Calculations on thortveitite-type Mg2As2O7 (+2% [100] uniaxial strain) with WC (remark: doubtful) yield a directional harmonic mean hole mass ⟨1/mh*⟩⁻¹ of 2.463 m_0.
With PBE, we obtain for ZrSn3S8 (space group R-3m) a bulk modulus K of 36 GPa.
Calculations on LiAu3 (space group Pm-3m) (on the lattice of NiAu3) with RPBE yield a longitudinal acoustic velocity (polycrystalline average) of 3.144 km s⁻¹, an aggregate shear-wave velocity VS of 1.356 km s⁻¹ and a Debye temperature from elastic wave velocities of 177.7 K.
In the lab, unstrained MgCl2 (R-3m) shows a band gap of 9.2 eV. With GW (G0W0@PBE), we obtain for α-MgCl2 (+2.4% (0001) biaxial strain, out-of-plane dimension fixed) a calculated direct band gap of 7.856 eV.
Calculations on PtIn2 (space group Fm-3m) with PET-MAD-S 1.6 (machine-learned potential) yield a bulk modulus K of 88 GPa.
Calculations on Ge4SSe3 (space group P4/mmm) with vdW-DF yield a calculated direct band gap of 0.390 eV.
Calculations on a 2D form of ZrMoSe4 (uniaxial strain εyy = +2%, y in-plane and ⊥ shortest lattice vector) with PET-OMAD-S (machine-learned potential) yield a total energy per atom referenced to zero strain of 2.586 meV/atom and a σ2D (uniaxial, tensile positive) of 1.210 N/m.
With PBEsol, we obtain for AlAsO4 (space group I-4) a GH of 17.49 GPa, an isotropic Young's modulus in the Voigt–Reuss–Hill (VRH) scheme of 41.32 GPa, an elastic stiffness c11 of 55.02 GPa, an elastic stiffness c12 of -11.49 GPa and an elastic stiffness c13 of 16.68 GPa.
With PET-OMAD-S (machine-learned potential), we obtain for SnSi3CGe3 (space group Pmm2) (-3.6% biaxial strain in the (001) plane) a total energy per atom referenced to zero strain of 22.61 meV/atom and an average in-plane normal stress (+ tensile, − compressive) of -5.385 GPa.
Measurements on Ga2AlN3 (alloy, P63mc) find a band gap of 4.09 eV (film, photoluminescence peak). Calculations on Ga2AlN3 (space group P3m1) (P3m1-ordered, unlike-pair fraction 33%) with HSEsol yield a calculated direct band gap of 3.740 eV.
With MACE-MPA-0 (machine-learned potential), we obtain for LaAg2 (space group P6/mmm) (remark: without LO-TO splitting) a top zone-centre optical mode of 135 1/cm.
Calculations on MgScGaO4 (space group R3m) (+3% biaxial strain in the (0001) plane) with r2SCAN yield a volume per atom of 11.6 Å³ per atom.
With PBEsol, we obtain for AgCd2AlO4 (space group P2/m) a volume per atom of 11.9 Å³ per atom.
Calculations on Li2TaNbO6 (space group C2/c) with MACE-MPA-0 (machine-learned potential) yield an E − E(C2/m ordering) of -0.338 meV/atom.
When unstrained GaP (F-43m) is measured, the volume is 20.24 Å³/atom (diffraction). Calculations on wurtzite GaP (space group P63mc) (+0.8% (10-10) biaxial strain) with PBE yield a volume per atom of 21.1 Å³ per atom.
Calculations on LaH2Cl (space group P6/mmm) with PET-OMAD-S (machine-learned potential) yield a volume per atom of 20.1 Å³ per atom.